## Zr2MoO6 (P-1)
r²SCAN+U results
crystal density: 6.08 g/cm^3
formation energy with respect to competing phases: 74 meV per atom

## alpha-MoSi2
r2SCAN results
ρph(300 K) along the best-conducting direction (r2SCAN): 11.62 micro-ohm cm
resistivity ratio of the least conductive to the most conductive direction at the r2SCAN level: 1.44
phonon-limited resistivity at 77 K from the Ziman formula (r2SCAN): 1.03 micro-ohm cm
phonon-limited (1/ρ)(dρ/dT) at T = 300 K from r2SCAN: 0.433 % per K
Drude mean free time of electrons at 300 K from the r2SCAN functional: 63.0 fs
r2SCAN plasma frequency: 2.31 eV

## Fe3Co4Ge (Im-3m)
r2SCAN results
formation energy: -0.2 eV per atom

## Ti5Ru (C2/m)
r2SCAN results
volume: 16 Å3/atom

## GdCuW2O8 (P-1)
r²SCAN+U results
formation energy: -2.4 eV per atom

## ZrSe3 (P2_1/m), temperature: 300
r²SCAN+rVV10 results
c-axis κ_lat at 300 K from first-principles Boltzmann transport (r²SCAN): 0.98 W/m-K
lab value: thermal conductivity = 5.4 W/(m K) (polycrystal, 82% dense, 300 K, PPMS)

## Sc3TiPd4 (P4/mmm)
r2SCAN results
a* − b*: -1.4

## NdHfSbO6 (P312)
r2SCAN results
G: 66 GPa
Young modulus: 173 GPa

## CuCdAlS3 (C222_1)
r2SCAN results
incompressibility: 76 GPa

## La6WO12 (R-3)
r²SCANh results
remark: without LO-TO splitting
highest optical phonon frequency at Γ: 775 cm-1

## La2C (R-3m), no spin
rev-vdW-DF2 results
formation energy: -0.2 eV per atom

## Ca2Nb2O7 (P-31m)
r2SCAN results
ion-clamped dielectric constant: 2.83
lowest Γ-point optical vibrational wavenumber: 115 cm-1
max. Gamma-point phonon frequency (incl. LO/TO splitting): 953 cm-1